First-principles data

SOGGA predicts that orthorhombic ordered Sc0.25Al0.75N in Amm2 (-2.4% uniaxial strain along [010], other dimensions held) has a theoretical minimum direct band gap of 3.106 eV.
HSEsol predicts that ScIr2Al3 in P6/mmm (on the lattice of YIr2Al3) has a near-Fermi-level density of states (DOS, window half-width ≈ 0.2 eV) of 0.475 states/eV per atom.
r2SCAN+D3(BJ) gives tetragonal K2ZnGeO4 in I-4 (remark: without LO-TO splitting) a highest optical phonon frequency at Γ of 784 cm⁻¹. As measured, K2ZnGeO4 (Pca21) has a highest zone-centre phonon of 801.5 cm⁻¹ (powder, Raman).
GW (G₀W₀@r2SCAN) predicts that monoclinic Li2Ba2ZrS5 in C2/m (+1% biaxial strain in the (001) plane) has a theoretical band gap of 2.35 eV.
PBEsol gives trigonal ZnWF6 in P312 (remark: doubtful: a missing or small moment may come from starting with too little spin, or none; without LO-TO splitting) a highest optical phonon frequency at Γ of 595 cm⁻¹.
r²SCAN gives trigonal Ti2C in R-3m a mean atomic volume of 13.2 Å³ per atom.
PBEsol predicts that tetragonal Li2BaZrO4 in I-42m has a hole effective mass m_h* harmonically averaged over directions of 1.485 m₀, a G_VRH of 28.20 GPa, a modulus of elasticity (Hill average) of 75.03 GPa, a C11 of 146.3 GPa and a C12 of 55.04 GPa.
MS-B86bl predicts that tetragonal SnZr3 in I4/mmm has a near-Fermi-level density of states (DOS, window half-width ≈ 0.2 eV) of 0.984 states/eV per atom and an average electron speed at the Fermi level of 3.278 10⁵ m/s.